BaTiAs2O8 in P-3, (0001)-plane biaxial strain: +3% / r2SCAN / volume 14.9 Å³ per atom
Ag3TlHfS4 in P-43m / BLYP / volume 30.7 Å³ per atom
Ca2SnO4 in Pbam, (001)-plane biaxial strain: +3% / rigid-ion Morse (force field) / volume 13.7 Å³ per atom; vs experimental value: unstrained Ca2SnO4 (Pbam): volume 13.02 Å³/atom (diffraction)
BaPt2Si in Pmmn / MACE-MPA-0 (machine-learned potential) / volume 23.3 Å³ per atom
CaLa2Zn6 in P6/mmm / optB88-vdW / volume 22.1 Å³ per atom
Nb4InAlC2 in P-6m2 / LDA / volume 14.7 Å³ per atom
Ba2SnTe3 in C2/c / MACE-MPA-0 (machine-learned potential) / volume 41.3 Å³ per atom
Cu2Ag7 in P-31m, under 6 GPa / r2SCAN+D4 / volume 15.2 Å³ per atom
Ni3Ir2Co5 in P3m1 / PBEsol / volume 11.4 Å³ per atom
L10 FePt in P4/mmm / PET-OMat-S (machine-learned potential) / volume 13.0 Å³ per atom; vs experimental value: volume 13.70 Å³/atom (diffraction)
HgSnBi2 in Fm-3m, under 4.5 GPa / PET-OMAD-S (machine-learned potential) / volume 25.5 Å³ per atom
NbCo3NiAg in Cc / r2SCAN (remark: doubtful) / volume 12.8 Å³ per atom
Ca2BiTlS5 in Cmc2_1, under 6 GPa / PET-OMat-S (machine-learned potential) / volume 21.8 Å³ per atom
Hf2IrPdSi2 in P2_1/c / PET-OMat-S (machine-learned potential) / volume 16.1 Å³ per atom
TaNbW6 in P4/mmm / PBEsol / volume 16.0 Å³ per atom
In3AlP2Sb2 in Amm2, -1% uniaxial strain along [100] / PBEsol / volume 28.2 Å³ per atom
Sc4P2SbAsO16 in Immm, uniaxial [010] strain of -1.2% / r2SCAN / volume 10.3 Å³ per atom
C2H8IN in C2/m, at 3 GPa / rVV10 / volume 9.5 Å³ per atom
Sc9Al3N2 in P-3m1 / MACE-MPA-0 (machine-learned potential) / volume 18.8 Å³ per atom
CBr3F in Pnma, under 4.5 GPa / r2SCAN+D3(BJ) / volume 20.8 Å³ per atom
Ca2TiO4 in I4/mmm / r2SCAN (remark: doubtful: two programs disagree under PBEsol) / volume 12.5 Å³ per atom
Rh2CoAl4 in P4/mmm / r2SCAN / volume 14.1 Å³ per atom
Fe5Si in P-3m1 / WC / volume 10.7 Å³ per atom
C5H10N2O5 in C2/c, under 1.5 GPa / PET-OMAD-S+D3(BJ) (machine-learned potential) / volume 7.7 Å³ per atom; vs experimental value: C5H10N2O5 (C2/c) at ambient pressure: volume 8.90 Å³/atom (150 K, diffraction)
NbMo3CN3 in P3m1, (0001)-plane biaxial strain: +1.6% / PBEsol / volume 10.4 Å³ per atom
Hf4PtGa in I422 / r2SCAN / volume 19.5 Å³ per atom
PbCd2STe2 in Imm2 / r2SCAN / volume 35.3 Å³ per atom
Zr5TaSi4 in P4/m, (001)-plane biaxial strain: +1.2% / PBEsol / volume 17.9 Å³ per atom
Co2Ag3Al3 in P4/mmm / PBEsol / volume 14.0 Å³ per atom
Au4Cu3In in I4/mmm, uniaxial [100] strain of +0.8% / r2SCAN / volume 15.7 Å³ per atom
C6H3F3 in C2/c, at 6 GPa / rVV10 / volume 8.5 Å³ per atom; vs experimental value: C6H3F3 (C2/c) at ambient pressure: volume 11.65 Å³/atom (233 K, diffraction)
La2P in I4/mmm, (001)-plane biaxial strain: -2.25% / PBEsol / volume 25.2 Å³ per atom